Simulation summary

In the lab, Sr2ZnWO6 (Fm-3m) at ambient pressure shows a volume of 12.59 Å³/atom (diffraction). At the DFT-PBE level, cubic double perovskite strontium zinc tungstate (at 2 GPa) shows a volume per atom of 12.8 Å³/atom.
According to PET-OMat-S+D3(BJ) (machine-learned potential), HfS₄Zr (No. 164) (on the lattice of HfTiS4) has a bulk elastic modulus of 61 GPa.
As measured, TiO2 (I41/amd) has a formation enthalpy of -939.7 kJ/mol (anatase, 298 K). According to DFT-PBEsol, anatase titania (No. 141) has a ΔE_f of -3.12 eV atom⁻¹.
At the GW (G₀W₀@PBE) level, CaI₂Li₄Se₂ (No. 123) shows a calculated direct gap E_g,dir of 4.562 eV.
At the DFT-PBE level, Al₂C₄Ta₃Ti₃ (No. 164) (+1.6% biaxial strain in the (11-20) plane) shows a lattice parameter c of 19.24 Å, a density of 8.124 g cm⁻³, an average nearest-neighbour interatomic distance of 2.282 Å, a minimum first-shell distance around C of 2.089 Å, a distance from carbon to the furthest atom in its first coordination sphere of 2.248 Å and a strain perpendicular to the (112̄0) plane of -0.741 %.
At the MACE-MPA-0 (machine-learned potential) level, ZrNb3Si4 (Pmm2) shows a volume per atom of 16.3 Å³/atom.
In the lab, NaBr (Fm-3m) shows a band gap of 7.7 eV (single crystal). At the AM05 level, NaBr (P63/mmc) (started as wurtzite) shows a calculated energy band gap of 4.10 eV.
According to DFT-PBE, Co₄GeSi₃ (No. 6) (at 16 GPa) has a unit cell dimension a of 5.321 Å, a lattice constant b of 2.832 Å, a lattice parameter c of 5.920 Å, a density of 7.309 g cm⁻³, an average nearest-neighbour interatomic distance of 2.248 Å and an avg. NN distance at the Co site (10 neighbors) of 2.469 Å.